Calculations on lead orthophosphate (C2/c) with G0W0@r2SCAN yield a theoretical Eg^QP (G₀W₀) of 5.72 eV. Calculations on In3GaP4 (P-43m) with G0W0@r2SCAN yield a theoretical Eg^QP (G₀W₀) of 1.68 eV. Experimentally, In0.75Ga0.25P (P63mc) has a band gap of 1.6 eV (nanostructure, 10 K, photoluminescence assigned to band-to-band emission). Calculations on CdAlSbSe (R3m) with G0W0@r2SCAN yield a theoretical Eg^QP (G₀W₀) of 1.49 eV. With G0W0@r2SCAN, we obtain for Ga2AlAsTe3 (Cm) a theoretical Eg^QP (G₀W₀) of 1.13 eV. Calculations on ScInTe3 (Cmc21) with G0W0@r2SCAN yield a theoretical Eg^QP (G₀W₀) of 1.34 eV. Calculations on HgCdSe2 (P-4m2) with G0W0@r2SCAN yield a theoretical Eg^QP (G₀W₀) of 0.57 eV. With G0W0@r2SCAN, we obtain for Sr3Sc2O6 (R-3c) a theoretical Eg^QP (G₀W₀) of 6.06 eV. With G0W0@r2SCAN, we obtain for Ba2SbH (R-3m) (against: InP) a theoretical Eg^QP (G₀W₀) of 2.16 eV. With G0W0@r2SCAN, we obtain for Na2MgSiO4 (Pc) a theoretical Eg^QP (G₀W₀) of 7.40 eV. With G0W0@r2SCAN, we obtain for Hf7ZrO16 (I-4m2) a theoretical Eg^QP (G₀W₀) of 6.68 eV. Calculations on CdGaSbS (R3m) with G0W0@r2SCAN yield a theoretical Eg^QP (G₀W₀) of 1.02 eV. Calculations on CsTlO2 (P63/mmc) with G0W0@r2SCAN yield a theoretical Eg^QP (G₀W₀) of 2.21 eV. Calculations on Ti3GeO8 (Cmmm) with G0W0@r2SCAN yield a theoretical Eg^QP (G₀W₀) of 3.23 eV. Calculations on PbAs2O4 (P21/c) with G0W0@r2SCAN yield a theoretical Eg^QP (G₀W₀) of 4.78 eV. Calculations on Cd4SeS3 (P-43m) with G0W0@r2SCAN yield a theoretical Eg^QP (G₀W₀) of 2.13 eV. With G0W0@r2SCAN, we obtain for Li2C2N8·2H2O (P-1) a theoretical Eg^QP (G₀W₀) of 7.33 eV.